With DFT (PBEsol), we obtain for VMoTe4 [P2/m] a mean atomic volume of 24.9 A^3/atom.

With DFT-LDA, we obtain for Zn3CdTe4 [P-43m] a mean atomic volume of 29.1 A^3/atom.

With DFT (PBE), we obtain for Pb4AsTe2Br [P1] (ordered, space group Cm) a mean atomic volume of 33.8 A^3/atom.

Calculations on LaNbInC [P63mc] with r2SCAN meta-GGA yield a mean atomic volume of 20.0 A^3/atom.

With r2SCAN meta-GGA, we obtain for Cd4HgSe5 [P3m1] (+2.4% biaxial strain parallel to (0001)) a mean atomic volume of 29.8 A^3/atom.

Calculations on Li2PbIn [Fm-3m] with DFT (PBE) yield a mean atomic volume of 21.2 A^3/atom.

Calculations on CoIr2 [P-3m1] with PET-OMat-S (machine-learned potential) yield a mean atomic volume of 13.5 A^3/atom.

Calculations on spinel Co3O4 (+0.75% uniaxial strain parallel to [001]) with PET-MAD-S 1.6 (machine-learned potential) yield a mean atomic volume of 9.0 A^3/atom. In experiments on unstrained Co3O4 (Fd-3m), the volume is 9.43 Å³/atom (296 K, diffraction).

Calculations on NbW [Pm-3m] with rSCAN yield a mean atomic volume of 16.8 A^3/atom.

Calculations on HfTiO2 [R-3m] (at a pressure of 5 GPa) with DFT (PBEsol) yield a mean atomic volume of 10.2 A^3/atom.

With PET-OMAD-S (machine-learned potential), we obtain for Pb3Sn3STe5 [Pmmm] (-0.75% uniaxial strain parallel to [001]) a mean atomic volume of 31.0 A^3/atom.

Calculations on Ga4TeSe3 [P3m1] (+1.6% biaxial strain parallel to (0001)) with PBE+D3(BJ) yield a mean atomic volume of 26.3 A^3/atom.